Simulation summary

formula	symmetry	functional	remark	result	experiment
TaWO5	Pba2	r2SCAN+U	-	largest atomic moment 0.36 μB; magnetisation 0.00 T; lead of parallel spins over the best other order -28 meV per magnetic atom	-
CuZnO2	Cmmm, No. 65	r2SCAN+U	-	largest atomic moment 0.65 μB; magnetisation 0.00 T; lead of parallel spins over the best other order -57.2 meV per magnetic atom	-
TiMn3RuP4	C2/m, No. 12	r2SCAN+rVV10	-	largest atomic moment 3.23 μB; magnetisation 0.00 T; size of the spin polarisation at Fermi level 0.00 %; lead of parallel spins over the best other order -56.7 meV per magnetic atom	-
Ni3SnO5	C2/c	r2SCAN+U+rVV10	-	largest atomic moment 1.68 μB; magnetisation 0.00 T; lead of parallel spins over the best other order -58 meV per magnetic atom	-
BaGdO	P4/nmm, No. 129	r²SCAN	-	largest atomic moment 6.93 μB; magnetisation 0.00 T; size of the spin polarisation at Fermi level 0.00 %; lead of parallel spins over the best other order -16 meV per magnetic atom	-
Mn4Co8Ge3P	Pm-3m, No. 221	r²SCAN	-	largest atomic moment 3.66 μB; magnetisation 1.36 T; size of the spin polarisation at Fermi level 18 %; lead of parallel spins over the best other order 55 meV per magnetic atom	-
linzhiite (iron disilicide)	-	r²SCAN	the magnetic order is undecided	largest atomic moment 0.18 μB; magnetisation 0.05 T; size of the spin polarisation at Fermi level 73 %; lead of parallel spins over the best other order 0.0 meV per magnetic atom	-
Ti5Co2Pd13	P4/mmm, No. 123	r²SCAN	the magnetic order is undecided	largest atomic moment 1.66 μB; magnetisation 0.00 T; size of the spin polarisation at Fermi level 0.00 %; lead of parallel spins over the best other order 0.0 meV per magnetic atom	-
Ti3Mn5Al	C2/m, No. 12	r²SCAN	the magnetic order is undecided	largest atomic moment 2.80 μB; magnetisation 0.26 T; size of the spin polarisation at Fermi level 12 %	-
BaCo3(P2O7)2	P21/c	r2SCAN+U	-	largest atomic moment 2.64 μB; magnetisation 0.00 T; lead of parallel spins over the best other order -2 meV per magnetic atom	-
Na2Ca4Ni3ScO12	C2, No. 5	r²SCAN	-	largest atomic moment 1.91 μB; magnetisation 0.00 T; lead of parallel spins over the best other order -2 meV per magnetic atom	-
YTiN	C2, No. 5	r²SCAN	the magnetic order is undecided	largest atomic moment 0.13 μB; magnetisation 0.06 T; size of the spin polarisation at Fermi level 9 %	-
V11Mn8Al5	C2/m, No. 12	r²SCAN	-	largest atomic moment 3.02 μB; magnetisation 0.54 T; size of the spin polarisation at Fermi level 23 %	-
NbMoO4	I41md, No. 109	r2SCAN+U	-	largest atomic moment 1.68 μB; magnetisation 0.00 T; lead of parallel spins over the best other order -7.2 meV per magnetic atom	-
chalcopyrite-type silver iron sulfide	-	r²SCAN	-	largest atomic moment 3.39 μB; magnetisation 0.00 T; lead of parallel spins over the best other order -483.7 meV per magnetic atom	-
CoHfSnO6	P321, No. 150	r2SCAN+U+rVV10	-	largest atomic moment 0.97 μB	-
V2WO7	P21	r2SCAN+U+rVV10	the magnetic order is undecided	largest atomic moment 0.79 μB; magnetisation 0.06 T; lead of parallel spins over the best other order -1 meV per magnetic atom	-
FeIr2	P-3m1, No. 164	r²SCAN	the magnetic order is undecided	largest atomic moment 3.06 μB; magnetisation 0.00 T; size of the spin polarisation at Fermi level 0.00 %; lead of parallel spins over the best other order -1 meV per magnetic atom	-
CuFeBr4	P-42c, No. 112	r2SCAN+U+rVV10	-	largest atomic moment 3.83 μB; magnetisation 0.00 T; lead of parallel spins over the best other order -8.2 meV per magnetic atom	-
CuMnWO5F	Pna21	r2SCAN+U	-	largest atomic moment 3.29 μB; magnetisation 0.36 T; lead of parallel spins over the best other order -21 meV per magnetic atom	-
full-Heusler Co2FeSi	-	r2SCAN+rVV10	-	largest atomic moment 3.10 μB; magnetisation 1.60 T; size of the spin polarisation at Fermi level 67 %; lead of parallel spins over the best other order 185 meV per magnetic atom	ordered moment = 2.6 μB (L2_1 full Heusler, for Fe, 300 K, XMCD at L2), saturation magnetisation = 1.508 T (L21)
GdSc3O6	Pbca, No. 61	r²SCAN	the magnetic order is undecided	largest atomic moment 6.85 μB; magnetisation 0.00 T; lead of parallel spins over the best other order -1 meV per magnetic atom	-
SnV2O5	C2/c	r2SCAN+U	-	largest atomic moment 1.49 μB; magnetisation 0.52 T; lead of parallel spins over the best other order 1 meV per magnetic atom	-
Y2Cu2O5	I41/amd, No. 141	HSE	-	largest atomic moment 0.68 μB; magnetisation 0.00 T; lead of parallel spins over the best other order -33 meV per magnetic atom	-
Cr2InAs3	Pmn21, No. 31	r2SCAN+rVV10	-	largest atomic moment 3.11 μB; magnetisation 0.00 T; size of the spin polarisation at Fermi level 0.00 %; lead of parallel spins over the best other order -120 meV per magnetic atom	-
Ni2ZrCN4	Pmm2	r2SCAN+rVV10	-	largest atomic moment 0.85 μB; magnetisation 0.08 T; size of the spin polarisation at Fermi level 48 %	-
MnWO4(SeO3)	P21/c, No. 14	r2SCAN+U+rVV10	-	largest atomic moment 2.56 μB; magnetisation 0.00 T; lead of parallel spins over the best other order -5 meV per magnetic atom	-
ScTa6Ge	P4/nmm, No. 129	r²SCAN	the magnetic order is undecided	largest atomic moment 0.33 μB; magnetisation 0.00 T; size of the spin polarisation at Fermi level 0.00 %; lead of parallel spins over the best other order 0.0 meV per magnetic atom	-
SnNbSe4	P63/mmc, No. 194	r2SCAN+rVV10	the magnetic order is undecided	largest atomic moment 0.45 μB; magnetisation 0.04 T; size of the spin polarisation at Fermi level 5 %; lead of parallel spins over the best other order 0.0 meV per magnetic atom	-
Y3B	P-31m, No. 162	r²SCAN	the magnetic order is undecided	largest atomic moment 0.35 μB; magnetisation 0.00 T; size of the spin polarisation at Fermi level 0.00 %; lead of parallel spins over the best other order -5 meV per magnetic atom	-
CuCrTiO4	P21/m, No. 11	r2SCAN+U	-	largest atomic moment 2.45 μB; magnetisation 0.00 T; lead of parallel spins over the best other order -2 meV per magnetic atom	-
NiGaO3	P-1, No. 2	r2SCAN+U	-	largest atomic moment 1.68 μB; magnetisation 0.00 T; lead of parallel spins over the best other order -2 meV per magnetic atom	-